First-principles data

Within r2SCANh, 2H-SnS2 (P-3m1) is found to have a mean atomic volume of 24.4 Å3/atom.

Within r2SCAN+D3, AlTa2C MAX phase (P63/mmc) is found to have a mean atomic volume of 14.1 Å3/atom.

orthorhombic Sr2Si5N8 (Pmn21) was studied in r2SCAN0, where its mean atomic volume equals 12.0 Å3/atom.

Within PBE, LaVO4 (P21/c) is found to have a mean atomic volume of 14.2 Å3/atom. In the lab, it shows a volume of 13.91 Å³/atom (diffraction).